r2SCAN+rVV10 gives CsCeCdSe3 in Cmcm, No. 63 an atomic volume of 33 Å3/atom. Measurements on it find a volume of 32.91 Å³/atom (153 K, diffraction).

revPBE predicts that B2 iron monoaluminide (remark: in its own antiferromagnetic order) has a magnetization M of 0.0 μB per atom.

optB86b-vdW gives K3CdB5O10 in P2_1/c, No. 14 an atomic volume of 13 Å3/atom. In the lab, it shows a volume of 13.75 Å³/atom (296 K, diffraction).

rev-vdW-DF2 gives Sm4GaSbS9 in Aea2, No. 41 (remark: 4f levels left out) a calculated lowest direct bandgap of 2.15 eV. In experiments on it, the band gap is 2.23 eV (orthorhombic).

GGA-PBEsol predicts that beta-pyrochlore CsOs2O6 has a cell parameter a of 10.134 Å. In the lab, it shows a = 10.149 Å (β-pyrochlore).

revTPSS predicts that forsterite (magnesium orthosilicate) in Pnma, No. 62 has an isotropic shear modulus of 78.7 GPa, a polycrystalline Young's modulus E of 195 GPa, an aggregate Poisson's ratio of 0.240, a single-crystal elastic constant C11 of 193 GPa, a single-crystal elastic constant C12 of 70.0 GPa and a single-crystal elastic constant C13 of 66.9 GPa. Experiment gives it a shear modulus of 80 GPa (olivine), a Young's modulus of 201.39 GPa (forsterite) and a Poisson's ratio of 0.239 (orthorhombic, 293 K, polycrystal average from single-crystal data).

r²SCAN predicts that Tl3PS4 in Pnma has a cell parameter a of 8.916 Å, a length of lattice vector b of 10.953 Å and a c lattice constant of 9.102 Å. Experiment gives it a = 8.733, b = 10.849, c = 8.959 Å (diffraction, on the paper's own axes).

r2SCAN0 gives NaV2O5 in Pmmn a calculated energy band gap of 2.4 eV. When it is measured, the optical gap is 0.9 eV (single crystal, 300 K, ellipsometry).

r2SCAN+D4 gives PbHfO3 in Pbam a bulk modulus B of 139 GPa. In experiments on it, the bulk modulus is 142 GPa (orthorhombic perovskite).

r2SCAN+D4 gives grossular (Ca3Al2Si3O12) a single-crystal elastic constant C33 of 332 GPa, a single-crystal elastic constant C44 of 106 GPa and a single-crystal elastic constant C66 of 106 GPa. As measured, it has a C44 of 105 GPa (295 K, Brillouin scattering).

rVV10 predicts that AsSeI in P21/c has an atomic volume of 31 Å3/atom. As measured, it has a volume of 30.09 Å³/atom (diffraction).

GGA-PBEsol predicts that fluorite-type CoSi2 in Fm-3m has a cell parameter a of 5.315 Å. When it is measured, a = 5.35 Å (C1).